{"compound": "Ti3Sn", "space_group": "Pm-3m", "method": "PBE", "density of states within about 0.2 eV of the Fermi level [states/eV per atom]": 1.424, "mean Fermi velocity [10⁵ m/s]": 1.841, "shear modulus (Hill average) [GPa]": 37.87, "Young's modulus (Hill average) [GPa]": 102.2, "elastic constant C11 [GPa]": 126.3, "elastic constant C12 [GPa]": 107.2}
{"compound": "CsCl-type AlRu", "method": "r2SCAN+SOC", "density of states within about 0.2 eV of the Fermi level [states/eV per atom]": 0.748, "mean Fermi velocity [10⁵ m/s]": 5.724}
{"compound": "BeSO4", "space_group": "I-4", "system": "at 4 GPa", "measured": "BeSO4 (I-4) at ambient pressure: volume 11.59 Å³/atom (diffraction)", "method": "PBE", "volume [Å³/atom]": 11.0}
{"compound": "Ni6GeSi5", "space_group": "Pmm2, #25", "system": "under biaxial strain of -1.2% in the (001) plane", "method": "PBEsol", "density of states within about 0.4 eV of the Fermi level [states/eV per atom]": 0.281, "energy relative to the unstrained cell [meV/atom]": 3.598, "mean in-plane stress, positive in tension [GPa]": -4.073}
{"compound": "Li7NbO6", "space_group": "R3, #146", "method": "PBEsol", "volume [Å³/atom]": 9.2}
{"compound": "CsPbSnI5", "space_group": "Fmmm, #69", "system": "uniaxial strain ε = +1% along [010]", "method": "PBE", "theoretical band gap [eV]": 1.74}
{"compound": "CaFCl", "space_group": "P63/mmc", "system": "-1% biaxial strain in the (11-20) plane", "method": "PBE", "lattice constant a [Å]": 3.906, "lattice constant c [Å]": 8.329, "density [g/cm³]": 2.824, "mean distance to the nearest neighbour [Å]": 2.517, "shortest distance from Cl to its first shell of neighbours [Å]": 3.033, "longest distance from Cl to its first shell of neighbours [Å]": 3.101}
{"compound": "LaLuNb2O8", "space_group": "C2, #5", "method": "MACE-MPA-0+D3(BJ) (machine-learned potential)", "lowest optical phonon at the zone centre (negative if imaginary) [cm⁻¹]": 103.2}